Calculated properties

- MnFePtNi5 [Imma, orthorhombic]: PBE calculated density 10.40 g/cm3, ⟨d_NN⟩ 2.508 angstrom, lattice parameter a 7.235 angstrom, b-axis lattice constant 7.273 angstrom, lattice parameter c 7.277 angstrom
- niobium monoarsenide [I41md, tetragonal]: LDA calculated density 8.246 g/cm3, ⟨d_NN⟩ 2.591 angstrom, lattice parameter a 3.423 angstrom, lattice parameter c 11.54 angstrom, mean distance d_avg of the 6 nearest atoms from the Nb site 2.594 angstrom [expt.: density 7.93 g/cm³ (tetragonal), a = 3.452, c = 11.68 Å (NbAs type)]
- B2 IrAl: PBE calculated density 13.24 g/cm3, ⟨d_NN⟩ 2.614 angstrom, lattice parameter a 3.018 angstrom, mean distance d_avg of the 8 nearest atoms from the Ir site 2.614 angstrom [expt.: density 13.709 g/cm³ (X-ray), a = 2.983 Å (powder)]
- CaSc2ZrO6 [I-42m]: PBEsol calculated density 4.378 g/cm3, ⟨d_NN⟩ 2.111 angstrom, lattice parameter a 5.470 angstrom, lattice parameter c 8.042 angstrom, mean distance d_avg of the 20 nearest atoms from the Ca site 3.057 angstrom
- Cs2InScBrCl5 [I4mm, tetragonal]: PBE calculated density 3.186 g/cm3, ⟨d_NN⟩ 2.863 angstrom, lattice parameter a 7.881 angstrom, lattice parameter c 11.46 angstrom, mean distance d_avg of the 6 nearest atoms from the Sc site 2.535 angstrom
- HfZrNb2Se8 [P2/m, monoclinic]: PBE calculated density 6.854 g/cm3, ⟨d_NN⟩ 2.727 angstrom, lattice parameter a 8.294 angstrom, b-axis lattice constant 3.950 angstrom, lattice parameter c 8.430 angstrom, lattice angle β of the conventional cell 107.5 °
- CdIn2SiO6 [P-6m2, hexagonal]: PBE calculated density 5.805 g/cm3, ⟨d_NN⟩ 1.959 angstrom, lattice parameter a 3.494 angstrom, lattice parameter c 12.61 angstrom, mean distance d_avg of the 5 nearest atoms from the Si site 1.872 angstrom
- Hf3Si4Ge7 [Cm, monoclinic]: PBEsol calculated density 7.396 g/cm3, ⟨d_NN⟩ 2.508 angstrom, lattice parameter a 12.37 angstrom, b-axis lattice constant 3.737 angstrom, lattice parameter c 11.26 angstrom, lattice angle β of the conventional cell 94.12 °
- Zn5Mg3O8 [C2/m], at 1 GPa: rev-vdW-DF2 calculated density 5.629 g/cm3, ⟨d_NN⟩ 2.126 angstrom, mean distance d_avg of the 4 nearest atoms from the Mg site 2.129 angstrom
- Cu2NiPb [Fm-3m, cubic]: PBEsol calculated density 11.45 g/cm3, ⟨d_NN⟩ 2.645 angstrom, lattice parameter a 6.109 angstrom, mean distance d_avg of the 8 nearest atoms from the Pb site 2.645 angstrom
- W2V2S3Se5 [Pm, monoclinic]: PBE+D3(BJ) calculated density 7.185 g/cm3, ⟨d_NN⟩ 2.411 angstrom, lattice parameter a 5.600 angstrom, b-axis lattice constant 3.233 angstrom, lattice parameter c 12.26 angstrom, lattice angle β of the conventional cell 90.34 °
- Na2Mn2PAs [P4mm, tetragonal], antiferromagnetic order between adjacent (100) planes: PBEsol calculated density 4.008 g/cm3, ⟨d_NN⟩ 2.593 angstrom
- ordered ZnSe0.25Te0.75 [R3m, rhombohedral]: PBEsol calculated density 5.655 g/cm3, ⟨d_NN⟩ 2.556 angstrom, lattice parameter a 4.221 angstrom, lattice parameter c 41.29 angstrom, mean distance d_avg of the 4 nearest atoms from the Zn site 2.585 angstrom
- SnBiSbS4 [I-4m2, tetragonal]: PBEsol calculated density 5.512 g/cm3, ⟨d_NN⟩ 2.752 angstrom, lattice parameter a 5.584 angstrom, lattice parameter c 11.16 angstrom, mean distance between the S site and its first-shell neighbors 2.783 angstrom
- CrFe3 [C2/m, monoclinic]: PBE calculated density 8.273 g/cm3, ⟨d_NN⟩ 2.432 angstrom, lattice parameter a 4.430 angstrom, b-axis lattice constant 2.432 angstrom, lattice parameter c 8.252 angstrom, lattice angle β of the conventional cell 97.58 °
- GeBi2Sb2Se7 [P3m1]: rVV10 calculated density 6.322 g/cm3, ⟨d_NN⟩ 2.895 angstrom, lattice parameter a 4.160 angstrom, lattice parameter c 22.56 angstrom, mean distance between the Se site and its first-shell neighbors 2.968 angstrom
- hcp yttrium [P63/mmc, hexagonal]: PBEsol calculated density 4.721 g/cm3, ⟨d_NN⟩ 3.482 angstrom, lattice parameter a 3.593 angstrom, lattice parameter c 5.593 angstrom, mean distance d_avg of the 12 nearest atoms from the Y site 3.538 angstrom [expt.: density 4.47 g/cm³, a = 3.647, c = 5.731 Å (α, hcp)]
- La2AlLuO6 [Pm]: PBE calculated density 5.679 g/cm3, ⟨d_NN⟩ 2.034 angstrom, lattice parameter a 5.863 angstrom, b-axis lattice constant 3.857 angstrom, lattice parameter c 7.962 angstrom, lattice angle β of the conventional cell 110.8 °
- Pb2ZrSnO6 [P4/mmm, tetragonal]: PBEsol calculated density 8.614 g/cm3, ⟨d_NN⟩ 2.211 angstrom, lattice parameter a 4.124 angstrom, lattice parameter c 8.163 angstrom, mean distance d_avg of the 6 nearest atoms from the Zr site 2.064 angstrom
- PtCoAl [P3m1, trigonal]: PBE calculated density 11.44 g/cm3, ⟨d_NN⟩ 2.507 angstrom, lattice parameter a 2.775 angstrom, lattice parameter c 6.114 angstrom, mean distance d_avg of the 12 nearest atoms from the Co site 2.676 angstrom
- ZrVC2 [P4/mmm, tetragonal]: PBEsol calculated density 6.375 g/cm3, ⟨d_NN⟩ 2.191 angstrom, lattice parameter a 3.143 angstrom, lattice parameter c 4.381 angstrom, mean distance d_avg of the 6 nearest atoms from the Zr site 2.212 angstrom
- Na2CuO2 [Immm, orthorhombic]: PBE calculated density 3.467 g/cm3, ⟨d_NN⟩ 2.134 angstrom, lattice parameter a 3.008 angstrom, b-axis lattice constant 4.544 angstrom, lattice parameter c 9.921 angstrom, mean distance d_avg of the 4 nearest atoms from the Cu site 2.000 angstrom
- ordered HfS1.5Se0.5 [P3m1, trigonal]: PBE+D3(BJ) calculated density 6.545 g/cm3, ⟨d_NN⟩ 2.558 angstrom, lattice parameter a 3.631 angstrom, lattice parameter c 23.65 angstrom, mean distance d_avg of the 6 nearest atoms from the Hf site 2.569 angstrom
- rock salt lanthanum monotelluride [Fm-3m, cubic], -1.5% biaxial strain parallel to (110): r²SCAN calculated density 6.579 g/cm3, ⟨d_NN⟩ 3.197 angstrom, smallest first-neighbour distance of tellurium 3.197 angstrom, d_max from Te to its first coordination shell 3.244 angstrom, strain component in the direction normal to (110) 1.402 % [expt.: unstrained LaTe (cubic, Fm-3m): density 6.68 g/cm³ (theoretical density)]